crystal	symmetry	method	result	experimental value
PtCu2Al3	Fmm2	MACE-MPA-0 (machine-learned potential)	E_form -0.33 eV/atom	-
AlB2-type magnesium diboride	P6/mmm	r²SCAN	bulk modulus B_0 155 GPa	bulk modulus = 143.9 GPa (ceramic, resonant ultrasound spectroscopy)